Calculated properties

[PBE] rhombohedral MgSn3S4 (No. 166): volume = 23.4 Å³/atom
[PBEsol] YCoTeSe (P3m1): volume = 20.5 Å³/atom
[WC] cubic RuNi (No. 221): volume = 12.0 Å³/atom
[PBE] tetragonal Mn2HgPb (No. 123) (remark: not the ground state): volume = 20.2 Å³/atom
[vdW-DF-C09] rhombohedral In4GaP2As3 (No. 160): volume = 26.7 Å³/atom
[LDA] trigonal silicon carbide (No. 156) (remark: doubtful: it relaxed to a cell whose proportions differ from the given one's by over 8%): volume = 10.3 Å³/atom [experiment: SiC (51-layer polytype, R3m): volume 10.34 Å³/atom (diffraction)]
[r2SCAN] trigonal ordered Ta0.375Nb0.625N (No. 156), (0001)-plane biaxial strain: -2.4%: volume = 10.4 Å³/atom
[r2SCAN] trigonal PbSiGe2 (No. 156): volume = 26.2 Å³/atom
[PET-MAD-S 1.6+D3(BJ) (machine-learned potential)] cubic LiHgP (No. 216): volume = 18.5 Å³/atom
[PBEsol] orthorhombic lead zirconate (No. 62), [010] axis strained uniaxially by +1%: volume = 14.0 Å³/atom [experiment: unstrained PbZrO3 (Pbam): volume 14.25 Å³/atom (300 K, diffraction)]
[PBEsol] tetragonal ordered In0.75Ga0.25Se (No. 121): volume = 25.5 Å³/atom
[CHGNet 0.3.0 (machine-learned potential)] RbC8 (P6/mmm), -1.5% biaxial strain in the (0001) plane: volume = 14.8 Å³/atom